[r²SCAN] monoclinic IrBaTe₃ in P2₁/c, #14: calculated E_g (direct) = 0.14 eV
[r²SCAN+rVV10] zinc-blende HgSe: mean atomic volume = 29 Å^3/atom [experiment: volume 28.15 Å³/atom (diffraction)]
[r²SCAN] cubic ZnCu₃O₄ in P-43n, #218: formation energy from the elements = -0.9 eV per atom
[r²SCAN] monoclinic RhMo₄B₄ in C2/m, #12: formation energy from the elements = -0.5 eV per atom
[r²SCAN] monoclinic Mn₃B in P2₁/m, #11: mean atomic volume = 12 Å^3/atom
[G0W0 from r²SCAN] cubic Be₃Mg₂Cs₂F₁₂ in P2₁3, #198: calculated smallest vertical QP gap minus fundamental QP gap (G₀W₀ without e–h interaction) = 0.00 eV
[r²SCAN] Fe3Ni24Ge4Sb in Pm-3m, (110) surface: γ_surf = 2.1 J/m2
[r²SCAN+rVV10] tetragonal ZnNiAsBr in I4/mmm, #139: mean atomic volume = 22 Å^3/atom